DFT results

At the GGA-PBEsol level, orthorhombic Ti2SiGe [Pmmm, no. 47] shows a theoretical band gap of 0.00 eV.

At the HSE level, monoclinic Pd2Pt3Fe2 [C2/m, no. 12] (spins parallel) shows a theoretical band gap of 0.00 eV.

At the WC+SOC level, CaIn [Pm-3m] shows a theoretical band gap of 0.00 eV.

At the HISS level, tetragonal Ni2Pt2Co3Ru [P-4m2, no. 115] (at 4 GPa) shows a theoretical band gap of 0.00 eV.

At the B3LYP level, rhombohedral ScNaO2 [R-3m, no. 166] shows a theoretical band gap of 3.71 eV.

According to GGA-PBEsol, tetragonal AlPt6Cr [P4/mmm, no. 123] (on the lattice of CrPt6In) has a theoretical band gap of 0.00 eV.

At the optB86b-vdW level, Sr3SnSe [Pm-3m] shows a theoretical band gap of 0.00 eV.

According to HSE, rhombohedral ZrBi2BaO6 [R3, no. 146] has a theoretical band gap of 4.13 eV.

When HfSrO3 (cubic perovskite, Pm-3m) is measured, the band gap is 6.1 eV. At the HSE level, tetragonal HfSrO3 shows a theoretical band gap of 5.65 eV.

According to HSEsol, triclinic Al5Pd2NiCo2 [P-1, no. 2] has a theoretical band gap of 0.00 eV.

Measurements on N2 (Pa-3) find an optical gap of 8.5 eV (film, 6 K, VUV absorption). According to GW (G0W0 from HSE06), rhombohedral N [R-3c, no. 167] has a theoretical band gap of 14.05 eV.

According to HSE, KRb5Cu2Br4 [C2/m] has a theoretical band gap of 2.55 eV.

At the HSE12s level, orthorhombic GaAlPd2Mg6 [Pmm2, no. 25] (-1% uniaxial strain along [010]) shows a theoretical band gap of 0.00 eV.

At the PBEsol+DMFT level, tetragonal MnZn4Se4Te [I-4, no. 82] shows a theoretical band gap of 2.10 eV.

According to HSE, orthorhombic Cu2Sr2SiGe3 [Amm2, no. 38] has a theoretical band gap of 0.00 eV.

At the GGA-PBEsol level, tetrataenite (NiFe) (+2.4% uniaxial strain along [001], other dimensions held) shows a theoretical band gap of 0.00 eV.

According to HSE, monoclinic In3AsS3 [Cm, no. 8] (-2.25% biaxial strain in the (010) plane, other dimensions held) has a theoretical band gap of 1.41 eV.

At the RS-DDH level, tetragonal Ba2OPo [P4/nmm, no. 129] shows a theoretical band gap of 2.67 eV.

According to RS-DDH, monoclinic C28H16N2 [C2/c, no. 15] (at 1.5 GPa) has a theoretical band gap of 2.70 eV.

At the r²SCAN level, PtPd2Cu9 [P4/mmm] (-3% uniaxial strain along [100]) shows a theoretical band gap of 0.00 eV.

Experiment gives unstrained Pd2Bi (B8_1, P63/mmc) a band gap of 0 eV (a metal, no gap). According to HSE, Pd2Bi [Cmc21] (on the lattice of Pd2Sb) has a theoretical band gap of 0.00 eV.

At the r²SCAN level, orthorhombic NiPtFeMn [Pmmm, no. 47] shows a theoretical band gap of 0.00 eV.

At the M06-SX level, trigonal Ga4B2P5Sb [P3m1, no. 156] shows a theoretical band gap of 0.00 eV.

According to LAK, HfZrZn2Ga4 [I4/mmm] has a theoretical band gap of 0.00 eV.